Simulation summary

- K3RbSeTe4 (Imm2, orthorhombic), -0.5% (001) biaxial strain: HSE06 calculated bandgap 1.17 eV
- GeSi4C (P3m1, trigonal), -1% (0001) biaxial strain: vdW-DF-cx calculated bandgap 0.00 eV
- La2Cl3Br3 (Pm, monoclinic): PBEsol calculated bandgap 3.47 eV
- rutile MgF2: HSEsol calculated bandgap 9.26 eV; vs experiment: band gap 12.4 eV (reflectance)
- GaAlAsSb (P3m1, trigonal): r²SCAN calculated bandgap 0.69 eV
- HfGeTi2O8 (Pmm2, orthorhombic): rVV10 calculated bandgap 1.86 eV
- β-PbO, under +2.25% shear between [001] and [100]: r2SCAN+rVV10 calculated bandgap 2.27 eV; vs experiment: unstrained PbO (Pbcm): band gap 2.7 eV (at an unstated temperature)
- NaNbO3 (Amm2, orthorhombic): GW (G₀W₀@PBEsol) calculated bandgap 3.66 eV; vs experiment: NaNbO3 (Pbcm): optical gap 3.5 eV (at an unstated temperature, by electron energy-loss spectroscopy, on a polycrystal)